compound; space group; theory; result; measured
GdSF; P4/nmm; r2SCAN+SOC; total magnetic moment per atom 2.3 Bohr magnetons per atom; -
α-tellurium dioxide; -; r2SCAN; atomic volume 15 Å3/atom; volume 14.66 Å³/atom (diffraction)